Within HSE, Nb2CuCS2 (P3m1) (at 10 GPa) (remark: without LO-TO splitting) is found to have a maximum zone-center phonon frequency (no LO-TO splitting) of 691 1/cm. Within HSE, Li2InBS4 (I-4) is found to have a computed electronic band gap of 4.14 eV. VAlO3 (R-3) was studied in GGA-PBEsol, where its wavenumber of the lowest-lying optical phonon at the Brillouin zone centre (negative if imaginary) equals 119.1 1/cm. Within PET-OMat-S (machine-learned potential), caesium bismuth bromide perovskite (+3% biaxial strain in the (0001) plane) is found to have a strain energy of 3.459 meV atom⁻¹ and a mean in-plane normal stress in the tension-positive convention of 0.389 GPa. Nb2Ni (I4/mcm) was studied in SevenNet-0 (machine-learned potential), where its E_f equals -0.20 eV atom⁻¹. In the lab, unstrained SiC (3C, F-43m) shows a smallest direct gap of 6.0 eV (298 K). Within HSE, carborundum (Imm2) (+2.25% biaxial strain in the (010) plane) is found to have a computed smallest direct gap of 2.536 eV. In the lab, Fe3Ga (Fm-3m) at ambient pressure shows an ordered moment of 2.18 μB (for Fe, 298 K, site D). Within WC, D03 Fe3Ga (at 4 GPa) is found to have an electronic DOS in a window of about ±0.2 eV centered on the Fermi energy of 0.927 states/eV per atom, a ⟨vF⟩ of 2.468 10⁵ m/s, an electron spin polarization in an energy window around EF of -44.17 % and a largest on-site spin moment of 2.422 μ_B. cubic cesium cadmium trichloride (Pm-3m) (+3% biaxial strain in the (001) plane) was studied in SevenNet-0+D3(BJ) (machine-learned potential), where its wavenumber of the lowest-lying optical phonon at the Brillouin zone centre (negative if imaginary) equals 29.35 1/cm. Within HSE, Mn2Fe3 (Fmmm) (remark: doubtful: it relaxed to a cell whose proportions differ from the given one's by over 8%) is found to have a net magnetic moment μ of 3.48 Bohr magnetons per atom. CsRb2InBr4 (P2/m) (+3.6% uniaxial strain along [010]) was studied in GGA-PBEsol, where its average volume per atom equals 40.5 Å³ per atom. Ca2AuO2Br (R-3m) (-4.5% biaxial strain in the (0001) plane) was studied in AM05, where its computed smallest direct gap equals 2.960 eV. NaRbBi2O4 (C2) was studied in r²SCAN, where its static dielectric constant κ equals 10.3. ScAl2CNO (R-3m) was studied in MACE-MPA-0 (machine-learned potential), where its wavenumber of the lowest-lying optical phonon at the Brillouin zone centre (negative if imaginary) equals 106.1 1/cm. Ti2TaAl5 (Pmmm) was studied in HSE (remark: without LO-TO splitting), where its maximum zone-center phonon frequency (no LO-TO splitting) equals 358 1/cm. scheelite-type barium tungsten oxide (+3% biaxial strain in the (001) plane, other dimensions held) was studied in r²SCAN, where its average nearest-neighbor distance ⟨dNN⟩ equals 1.954 Å, its minimum first-shell distance around Ba equals 2.780 Å and its largest Ba–ligand distance in the first coordination shell equals 2.905 Å. Cd2InAl3O8 (R-3m) was studied in PET-OMat-S (machine-learned potential), where its bulk elastic modulus equals 152 GPa. Al6P2AsSb3 (P3m1) (+3% biaxial strain in the (11-20) plane) was studied in HISS, where its average volume per atom equals 26.0 Å³ per atom. Within GGA-PBEsol, CdZn2S3 (I-4m2) (-1.5% biaxial strain in the (001) plane) (remark: without LO-TO splitting) is found to have a maximum zone-center phonon frequency (no LO-TO splitting) of 326 1/cm. Within GGA-PBEsol, HfPtNiSi2 (I-4m2) is found to have a bulk elastic modulus of 193 GPa. Na2Pd3O4 (Immm) (+2% uniaxial strain along [001], other dimensions held) was studied in r²SCAN (remark: without LO-TO splitting), where its maximum zone-center phonon frequency (no LO-TO splitting) equals 571 1/cm. Within LDA, K2PbSTe (P2_1/m) (remark: doubtful: it includes the strain energy of another functional's geometry) is found to have an E_f of -0.85 eV atom⁻¹. LuCo2Ge2 (I4/mmm) was studied in GGA-PBEsol, where its wavenumber of the lowest-lying optical phonon at the Brillouin zone centre (negative if imaginary) equals 106.3 1/cm. Cd2Pb2SeS3 (C2) was studied in HSE, where its crystal density equals 7.029 g cm⁻³, its average nearest-neighbor distance ⟨dNN⟩ equals 2.786 Å, its lattice parameter a equals 13.43 Å, its b equals 4.094 Å, its lattice parameter c equals 7.122 Å and its conventional unit cell angle β equals 100.6 degrees. Within MACE-MPA-0 (machine-learned potential), CsPbInCl6 (P312) (-0.8% uniaxial strain along [11-20]) is found to have a wavenumber of the lowest-lying optical phonon at the Brillouin zone centre (negative if imaginary) of 27.70 1/cm. Within r²SCAN, Pd5PtSn2 (I4/mmm) is found to have an electronic DOS in a window of about ±0.4 eV centered on the Fermi energy of 0.394 states/eV per atom, a maximum zone-centre vibrational frequency of the computational cell of 207.7 1/cm and an excess enthalpy over a mechanical mixture of Pm-3m Pt3Sn and Pm-3m Pd3Sn of -11.11 meV atom⁻¹. Within HISS+SOC, BaAuZn2 (R-3m) is found to have a computed electronic band gap of 0.00 eV. Within optB88-vdW, LaAu5 (P6/mmm) is found to have an E_f of -0.43 eV atom⁻¹. As measured, GaS (3-layer polytype, R-3m) has a band gap of 2.55 eV (film, room-temperature photoluminescence). Within PBEsol+D3, gallium monosulfide (R-3m) (+3.38% shear strain between [1-100] and [0001]) is found to have a computed electronic band gap of 1.50 eV. Within PET-OMat-S (machine-learned potential), Be3Zn5S8 (P3m1) is found to have an E_f of -0.86 eV atom⁻¹. Within r²SCAN, defect chalcopyrite CdGa2Te4 (I-4) (on the lattice of MgGa2Te4) is found to have a computed electronic band gap of 1.62 eV. CsNaLiTaS4 (I-4) was studied in GGA-PBEsol, where its bulk elastic modulus equals 24 GPa. NbFeCoSi (F-43m) was studied in GGA-PBEsol, where its crystal density equals 8.011 g cm⁻³, its average nearest-neighbor distance ⟨dNN⟩ equals 2.513 Å, its lattice parameter a equals 5.804 Å and its mean Nb-site bond distance (CN = 8) equals 2.513 Å.